Compound & Symmetry & Functional & E$_{f}$ [eV per atom] & experimental value \\
\hline
Pd$_{8}$Al$_{2}$Sb & C2/m & DFT-r2SCAN & -0.59 & - \\
Y2Cu3Ga5 & Ibam & DFT-r2SCAN & -0.54 & - \\
Au2HfIn & Fm-3m & DFT (LDA) & -0.45 & - \\
Ag$_{8}$Cu$_{8}$Hg$_{7}$MnGe$_{8}$S$_{32}$ & I-4 & r2SCANh & -0.39 & - \\
ZrAuZn$_{2}$ & Fm-3m & DFT-r2SCAN & -0.32 & - \\
Th$_{2}$C & R-3m & r2SCAN+D4 & -0.27 & - \\
YCuAs$_{2}$ & P4/nmm & DFT-r2SCAN & -0.93 & - \\
reidite-type HfSiO$_{4}$ & - & r2SCAN+rVV10 & -3.45 & HfSiO4 (I41/amd): formation enthalpy = -2050 kJ/mol (powder, 298 K, drop solution calorimetry) \\